DFT results

We ran PBEsol on RbMgCl3 (Pm-3m) and found that its average high-frequency dielectric constant is 2.923, its n_avg (long-wavelength limit, mean over directions) is 1.710 and its birefringence Δn (ne − no) is 0.000.
When LaBiFeAlO6 (R3) is calculated with MACE-MPA-0 (machine-learned potential) (remark: not the ground state), the elastic constant C44 is 60.79 GPa, the νH is 0.293, the aggregate compressional wave velocity VP is 5.553 km/s, the transverse sound velocity vt of the polycrystalline aggregate is 3.003 km/s and the Debye temperature ΘD from the average sound velocity is 435.7 K.
We ran TM on Sr2Mg2SiGe (P4mm) (-1.5% uniaxial strain along [110]) and found that its cell volume per atom is 25.1 Å3/atom.
When LiGeP (R3m) is calculated with r2SCAN, the cell volume per atom is 23.1 Å3/atom.
We ran PBEsol on HfTaNb2N4 (P4mm) and found that its heat of formation is -1.32 eV/atom.
We ran rVV10 on NiPTe (P3m1) and found that its heat of formation is -0.06 eV/atom.
When NaLaTe2 (R-3m) is calculated with PET-MAD-S 1.6 (machine-learned potential) (remark: without LO-TO splitting), the highest optical phonon frequency at Γ is 139 cm⁻¹.
We ran HSE06 on MnCoGa (I4mm) (remark: doubtful) and found that its cell volume per atom is 13.6 Å3/atom.
When GeSn2S5Se (P3m1) is calculated with HSE06+D3(BJ), the calculated minimum direct energy gap is 1.631 eV and the mh* (harmonic average over directions) is 0.664 mₑ.
When Ca2InSbO6 (C2/m) is calculated with LDA, the cell volume per atom is 12.5 Å3/atom.
We ran r2SCAN+D3(BJ) on BiPTe2I2 (Pm) and found that its cell volume per atom is 35.3 Å3/atom.
We ran HSE06 on CaScAu2Ga2 (P-3m1) (at 4 GPa) and found that its calculated band gap Eg is 0.00 eV.
When TiCrC2 (R3m) (on the lattice of TiMoC2) is calculated with SevenNet-0 (machine-learned potential), the lowest q = 0 optical phonon frequency ν_opt (minus sign if imaginary) is 112.6 cm⁻¹.
We ran r2SCAN on MoFe2ScN (P4/mmm) (remark: not the ground state) and found that its lowest q = 0 optical phonon frequency ν_opt (minus sign if imaginary) is 158.2 cm⁻¹.
We ran r2SCAN on Zn4HgS5 (R3m) and found that its mass density is 4.987 g/cm^3, its avg. NN distance rNN is 2.347 angstrom, its cell parameter a is 3.868 angstrom, its unit-cell edge length c is 47.99 angstrom and its mean distance d_avg of the 4 nearest atoms from the Zn site is 2.349 angstrom.
We ran HSE06 on fct CoPt (+1.2% uniaxial strain along [110]) and found that its magnetic moment per atom is 1.28 μ_B/atom. In experiments on unstrained CoPt (P4/mmm), the net moment is 1.2 μB/atom.
We ran PBEsol+DMFT on WMoCuAl9 (P312) and found that its calculated band gap Eg is 0.00 eV.
When InGa4P3As2 (R3m) (+1.5% uniaxial strain along [11-20]) is calculated with r2SCAN, the calculated band gap Eg is 1.08 eV.
We ran r2SCAN on InGa6P7 (R3m) (+1% biaxial strain in the (0001) plane) and found that its strain energy per atom is 2.466 meV per atom and its average in-plane stress (tensile positive) is 1.849 GPa.
We ran HSE06 on InPS4 (I-4) (+0.5% uniaxial strain along [001]) and found that its calculated band gap Eg is 3.55 eV. Experimentally, unstrained InPS4 (I-4) has a band gap of 3.44 eV.
We ran rev-vdW-DF2 on AuPS2 (Pm) and found that its lowest q = 0 optical phonon frequency ν_opt (minus sign if imaginary) is 89.57 cm⁻¹.
When K2SCl4I2 (I4/m) is calculated with HSE06, the calculated band gap Eg is 1.95 eV.
We ran r2SCAN+D3(BJ) on TaPtS3Se (P3m1) and found that its heat of formation is -0.49 eV/atom.
When K4Na2AsSb (P-6m2) is calculated with HSE06, the cell volume per atom is 35.2 Å3/atom.
We ran N12 on KRbAuBr3Cl (Pm) and found that its cell volume per atom is 35.7 Å3/atom.
We ran HSE06 on Cs2ScAlTe4 (C2) (+1% biaxial strain in the (001) plane) and found that its calculated minimum direct energy gap is 2.918 eV.
When TiPd (P4/mmm) is calculated with r2SCAN, the N(E) within ~0.4 eV of EF is 1.220 states/eV per atom and the highest Γ-point phonon frequency of the simulation cell is 254.0 cm⁻¹.
When LiScCuAl (F-43m) is calculated with PBEsol, the νH is 0.188, the aggregate compressional wave velocity VP is 6.641 km/s, the transverse sound velocity vt of the polycrystalline aggregate is 4.118 km/s and the Debye temperature ΘD from the average sound velocity is 551.0 K.
We ran r2SCAN on vanadium(III) sulfide (V2S3) (R-3c) (at 2 GPa) and found that its lowest q = 0 optical phonon frequency ν_opt (minus sign if imaginary) is 120.2 cm⁻¹.
We ran r2SCAN on WVSiGe (Pmm2) and found that its cell volume per atom is 14.6 Å3/atom.
We ran DD-r2SCANH on Sc2InAlN4 (Cmmm) and found that its calculated minimum direct energy gap is 2.002 eV.
We ran PBEsol on rubidium tellurite (Rb2TeO3) (P321) (+1.5% biaxial strain in the (0001) plane) and found that its strain energy per atom is 1.759 meV per atom and its average in-plane stress (tensile positive) is 0.809 GPa.